Calculated properties

Q: What does r2SCAN+D3(BJ) give for Ga4 Sr1 Y1 [F-43m, #216]?
A: The D(E) averaged from about 0.4 eV below to about 0.4 eV above E$_F$ is 0.445 states/eV per atom.

Task: estimate the DFT (PBEsol) result for Mg1 N2 Zr1 [I4$_1$/amd, #141] ((001) plane strained biaxially by -2%).
Answer: average volume per atom 11 Å³ per atom

Q: What does DFT (r2SCAN) give for Ba2ZnO2Br2 [C2/m]?
A: The effective mass of electrons is 0.41 m0.

Q: What does HISS give for Ag2 Ga1 S1 Sc1 Se3 [P1, #1]?
A: The theoretical electronic band gap is 3.0 eV.

Q: What does DFT (PBEsol) give for V4Cr2N3 [C2] (on the lattice of Nb2V4N3) (remark: without LO-TO splitting)?
A: The ω$_{max}$(Γ) is 579 1/cm.

Q: What does PET-OMAD-S (machine-learned potential) give for LiVF6 [C2/m] (-1.2% uniaxial strain along [001])?
A: The E$_{strained}$ − E$_{unstrained}$ is 0.160 meV per atom and the uniaxial stress (+ tensile, − compressive) is -0.347 GPa.

Q: What does r2SCAN+SOC give for FrRbAg2Te2 [P-3m1]?
A: The directionally averaged hole effective mass (harmonic mean) is 0.144 m0.

Task: estimate the r2SCAN+D3(BJ)+SOC result for TaNb2Au6In3 [Cmmm].
Answer: D(E) averaged from about 0.4 eV below to about 0.4 eV above E$_F$ 0.413 states/eV per atom

Task: estimate the DFT (r2SCAN) result for Sc2InAl2N5 [R-3m] (at 4 GPa).
Answer: average volume per atom 10 Å³ per atom

Task: estimate the PET-OMat-S (machine-learned potential) result for Sn5 Sr1 Te6 [C2/m, #12].
Answer: Voigt–Reuss–Hill shear modulus 18.82 GPa, VRH Young's modulus 48.14 GPa, ν$_H$ 0.279, v$_L$ (polycrystal) 3.231 km/s, shear sound speed (polycrystalline) 1.789 km/s and elastic Debye temperature θ$_D$ 183.1 K

Q: What does r2SCAN50 give for RbTaSCl4 [C2] (-1% biaxial strain in the (010) plane)?
A: The theoretical direct band gap is 6.385 eV.

Task: estimate the DFT (PBEsol) result for Al1 Hf4 N2 Te1 [P-6m2, #187].
Answer: elastic tensor component C$_{33}$ 272.5 GPa, elastic tensor component C$_{44}$ 111.6 GPa, ν$_H$ 0.252, v$_L$ (polycrystal) 4.966 km/s, shear sound speed (polycrystalline) 2.858 km/s and elastic Debye temperature θ$_D$ 375.2 K

Q: What does DFT (r2SCAN) give for Sc4SnO8 [C2/m]?
A: The static ε$_r$ is 14.

Task: estimate the SG4 result for Ca2 Pt3 Si1 [R-3m, #166].
Answer: D(E) averaged from about 0.2 eV below to about 0.2 eV above E$_F$ 0.466 states/eV per atom

Task: estimate the PET-MAD-S 1.6 (machine-learned potential) result for In2Al2PBi3 [P3m1].
Answer: average volume per atom 32 Å³ per atom

Task: estimate the DFT (PBEsol) result for S2 Sb2 Se1 [Pnnm, #58].
Answer: average volume per atom 26 Å³ per atom

As measured, unstrained MoP (P-6m2) has a band gap of 0 eV (a metal, no gap).
Q: What does DFT (r2SCAN) give for hexagonal MoP ((11-20) plane strained biaxially by -1%)?
A: The theoretical electronic band gap is 0.0 eV.

Task: estimate the hybrid DFT (HSE06) result for In1 Mg1 Pt2 [P4/mmm, #123].
Answer: average volume per atom 17 Å³ per atom

Task: estimate the DFT (r2SCAN) result for As1 Nb1 Ru1 [F-43m, #216].
Answer: frequency of the lowest Γ-point optical mode (negative values denote imaginary frequencies) 201.4 1/cm, mean high-frequency relative permittivity 19.93, lattice thermal conductivity at 300 K, averaged over x, y and z 38.10 W/m-K, Tr(κ$_L$)/3 at 300 K with zero isotopic mass variance 40.15 W/m-K, mean long-wavelength refractive index 4.464 and birefringence (n$_e$ − n$_o$) 0.000

Task: estimate the DFT (r2SCAN) result for La1 Si1 Zn1 [P6$_3$/mmc, #194].
Answer: bulk modulus B 81 GPa

Task: estimate the DFT (r2SCAN) result for Al6 Ba1 Rh1 [P4/mmm, #123].
Answer: average volume per atom 20 Å³ per atom

Q: What does r2SCAN+rVV10 give for In1 Ti3 [I4/mmm, #139] (remark: doubtful: it includes the strain energy of another functional's geometry)?
A: The ΔE relative to Pm-3m is -16.85 meV per atom.

Q: What does DFT (r2SCAN) give for Nb1 Zr2 [I4/mmm, #139]?
A: The mass per unit volume is 7.170 g/cc, the mean distance to the closest neighbouring atom is 2.950 angstrom, the unit cell dimension a is 3.489 angstrom, the lattice parameter c is 10.48 angstrom and the avg. NN distance at the Zr site (8 neighbors) is 3.065 angstrom.

Task: estimate the DFT (r2SCAN) result for Ge1 Si2 [Imma, #74] (ε_[010] = +1%, uniaxial).
Answer: average volume per atom 21 Å³ per atom

Q: What does MACE-MPA-0 (machine-learned potential) give for Mg2NbAg3 [P4/mmm]?
A: The Voigt–Reuss–Hill shear modulus is 28.68 GPa, the VRH Young's modulus is 76.53 GPa, the elastic tensor component C$_{11}$ is 120.3 GPa, the elastic tensor component C$_{12}$ is 41.64 GPa, the elastic tensor component C$_{13}$ is 70.04 GPa and the elastic tensor component C$_{33}$ is 88.21 GPa.

Task: estimate the PET-OMAD-S (machine-learned potential) result for Sr4S3Se [Pm-3m] (remark: without LO-TO splitting).
Answer: ω$_{max}$(Γ) 196 1/cm

Task: estimate the DFT (PBEsol) result for Zn2SSe [I-42d].
Answer: average volume per atom 21 Å³ per atom

Q: What does DFT (PBEsol) give for Au9 Nb2 Sb1 [P-3m1, #164] (remark: doubtful: a missing or small moment may come from starting with too little spin, or none)?
A: The E$_f$ is 0.1 eV per atom.

Task: estimate the DFT (PBEsol) result for Al4 Cu1 Mo1 [I4/mmm, #139].
Answer: frequency of the lowest Γ-point optical mode (negative values denote imaginary frequencies) 48.34 1/cm, phonon contribution to the basal-plane electrical resistivity at 300 K 10.88 μΩ-cm, phonon contribution to the c-axis resistivity at 300 K 10.31 μΩ-cm, λ 0.184 and mean free path of electrons at 300 K 24.02 nm

Q: What does DFT (PBEsol) give for Al3 In1 S6 [Cm, #8]?
A: The theoretical direct band gap is 2.244 eV.

Task: estimate the DFT (PBEsol) result for Cs4CuAg3Po4 [I-42m] (remark: doubtful: the gap is so narrow that the bands may be inverted).
Answer: effective mass of electrons 0.06 m0

Q: What does DFT-LDA give for Ba3 O4 Pt1 [I4/mmm, #139]?
A: The theoretical electronic band gap is 1.6 eV.